DFT results

GaO [Pbca]
functional: HSE06
calculated band gap: 3.23 eV

Na3CdOF3(111) surface [P4/mmm]
functional: r2SCAN
surface energy: 0.61 J/m2

Ag2Ta2Se5 [R-3m]
functional: r2SCAN+rVV10
density: 8.64 g/cm³
energy above competing phases: 99 meV/atom
cohesive energy: 4.63 eV/atom
states at Fermi level: 0.55 per eV per atom

Fr4CuGaTe4 [I222]
functional: r2SCAN+rVV10
volume: 43.1 Å³/atom

YPtCrO5 [Pmn21]
functional: r2SCAN+U
formation energy: -2.29 eV/atom

Bi2O3 (bismuth sesquioxide) [P41212]
functional: r2SCAN+rVV10
volume: 16.3 Å³/atom
expt.: Bi2O3 (P-421c): volume 16.91 Å³/atom (diffraction)

Fe2SBr2 [Cm]
functional: r2SCAN+rVV10
formation energy: -0.63 eV/atom

Ag3Sn2Ge3P6(321) surface [I-43m]
functional: r2SCAN
remark: may be polar
surface energy: 0.84 J/m2